DFT results

Crystal, Symmetry, System, Functional, Remark, Result, experimental value
orthorhombic AsB4P2Sb, "Pmm2, No. 25", -, DFT-r2SCAN, without LO-TO splitting, maximum zone-center phonon frequency (no LO-TO splitting) 741 cm-1, -
rhombohedral KO3Ta, "R-3, No. 148", -, DFT-HSE06, -, calculated minimum direct energy gap 6.355 eV, "KO3Ta (Pm-3m): smallest direct gap 4.15 eV (295 K, spectroscopic ellipsometry)"
rhombohedral CMgN2, "R-3m, No. 166", -1% biaxial strain parallel to (0001), WC, -, E_strained − E_unstrained 1.389 meV atom⁻¹; mean in-plane stress (negative in compression) -1.802 GPa, -
trigonal In8N5P3, "P3m1, No. 156", -, DFT-HSE06, -, calculated band gap 0.00 eV, -
WNi3, I4/mmm, at 5 GPa, DFT-r2SCAN, -, cell length a 3.530 Å; unit cell dimension c 7.311 Å; theoretical density 13.12 g/cm3; mean distance to the closest neighbouring atom 2.496 Å; mean Ni-site bond distance (CN = 12) 2.526 Å, -
HfTiSe2Te2, P2/m, +2% uniaxial strain along [010], r2SCAN+D3(BJ), -, density of states within about 0.2 eV of the Fermi energy 0.208 states/eV per atom; E_strained − E_unstrained 1.881 meV atom⁻¹; axial stress under uniaxial loading (tensile positive) 1.408 GPa, -
chalcopyrite As2SnZn, -, +1% biaxial strain parallel to (001), DFT (LDA), without LO-TO splitting, maximum zone-center phonon frequency (no LO-TO splitting) 246 cm-1, -
orthorhombic Al3PSb2, "Imm2, No. 44", -, DFT-PBEsol, -, minimum optical phonon frequency ω_min at the Γ point (imaginary modes negative) 61.45 cm-1; average κL at 300 K 29.35 W/m-K; average lattice thermal conductivity of the isotopically pure crystal at 300 K 30.07 W/m-K, -
hexagonal CGeNbTi, "P-6m2, No. 187", -, DFT-HSE06, -, density of states within about 0.2 eV of the Fermi energy 0.487 states/eV per atom, -
rhombohedral GeSeSnTe, "R3m, No. 160", -, DFT-r2SCAN, without LO-TO splitting, maximum zone-center phonon frequency (no LO-TO splitting) 178 cm-1, -
AuAsTe4, C2/m, at 6 GPa, DFT-r2SCAN, -, mean atomic volume 25.0 Å³ per atom, -
rhombohedral Hg2Se4TeZn3, "R3m, No. 160", +1% biaxial strain parallel to (0001), BEEF-vdW, -, mean atomic volume 28.7 Å³ per atom, -
orthorhombic BaO6Sb2, "Pbam, No. 55", -, DFT-PBEsol, -, mean atomic volume 13.6 Å³ per atom, "BaO6Sb2 (P-31m): volume 15.59 Å³/atom (294 K, diffraction)"
2H-CuO2Y, -, -1.6% uniaxial strain parallel to [0001], PET-OMat-S (machine-learned potential), -, mean atomic volume 15.5 Å³ per atom, -
orthorhombic CN3Ti2W2, "Pmm2, No. 25", -, DFT-PBEsol, -, minimum optical phonon frequency ω_min at the Γ point (imaginary modes negative) 123.4 cm-1; electron-phonon coupling strength λ 0.400; average distance an electron travels between collisions at 300 K 4.679 nm, -
LaNiAl4Ge2, R-3m, -, DFT (LDA), doubtful: it includes the strain energy of another functional's geometry, E_form -0.53 eV/atom, -
tetradymite (Bi2STe2), -, -3% uniaxial strain parallel to [11-20], r2SCAN+rVV10+SOC, -, E_strained − E_unstrained 5.341 meV atom⁻¹; axial stress under uniaxial loading (tensile positive) -1.823 GPa, -
NaCl-type BrNa, -, -2% uniaxial strain parallel to [110], DFT (LDA), -, hole effective mass (harmonic mean over directions) 0.919 m0; E_strained − E_unstrained 1.047 meV atom⁻¹; axial stress under uniaxial loading (tensile positive) -0.683 GPa, -
cubic CaCr4MnSe8, "F-43m, No. 216", -, r2SCAN+rVV10, -, net magnetic moment μ 1.21 μ_B/atom, -
orthorhombic Cd3MgS3Se, "Amm2, No. 38", -, evGW@r2SCAN, -, calculated band gap 2.63 eV, -
Ga2Se2Te, R-3m, +0.5% biaxial strain in the (0001) plane, DFT (LDA), without LO-TO splitting, maximum zone-center phonon frequency (no LO-TO splitting) 228 cm-1, -
rhombohedral MgO6SnY2, "R-3, No. 148", -, SevenNet-0 (machine-learned potential), -, Voigt–Reuss–Hill shear modulus 57.47 GPa; E_Hill 144.8 GPa; second-order elastic constant C11 223.9 GPa; second-order elastic constant C12 101.0 GPa; second-order elastic constant C13 46.83 GPa; second-order elastic constant C33 126.4 GPa, -
tetragonal Hf2N4VZr, "P4mm, No. 99", -, PET-OMat-S (machine-learned potential), not the ground state, E_form -1.59 eV/atom, -
tetragonal Ba2H2Se, "I4/mmm, No. 139", +0.5% biaxial strain parallel to (100), r2SCAN+D3(BJ), -, calculated band gap 2.46 eV, -
rhombohedral CoH6Pt, "R-3, No. 148", -, PBEsol+DMFT, -, long-time d-shell moment in the paramagnet (maximum over sites) 0.521 Bohr magnetons; max. d-shell μ_inst 1.348 Bohr magnetons; mass enhancement factor 1.991, -
monoclinic ordered Si0.5Ge0.5, "P21, No. 4", -2% uniaxial strain parallel to [100], DD-r2SCANH, -, calculated band gap 1.22 eV, "Si0.5Ge0.5 (alloy, amorphous): optical gap 1.45 eV (film, hydrogenated a-Si,Ge:H, about 50 at.% Ge, glow discharge, Tauc plot)"
monoclinic BaNbO8P2, "C2/m, No. 12", +1.5% uniaxial strain parallel to [100], MACE-MPA-0 (machine-learned potential), without LO-TO splitting, maximum zone-center phonon frequency (no LO-TO splitting) 1106 cm-1, -
MgLiVO4, Cmcm, at 5 GPa, DFT-PBEsol, -, minimum optical phonon frequency ω_min at the Γ point (imaginary modes negative) 106.9 cm-1, -
Ti6O, P-31m, "+2% biaxial strain in the (11-20) plane, other dimensions held", DFT-HSE06, -, calculated band gap 0.00 eV, -
AlB4N5, R3m, -, MGGAC, -, hole effective mass (harmonic mean over directions) 0.950 m0, -
trigonal Rh9Ta2Zr, "P-3m1, No. 164", -1% uniaxial strain parallel to [11-20], DFT-PBEsol, -, density of states within about 0.4 eV of the Fermi energy 0.677 states/eV per atom; E_strained − E_unstrained 1.978 meV atom⁻¹; axial stress under uniaxial loading (tensile positive) -4.410 GPa, -
rhombohedral CuGaGe2O6, "R3, No. 146", in the unit cell of CuGaSn2O6, DFT-HSE06, doubtful, calculated band gap 0.21 eV, -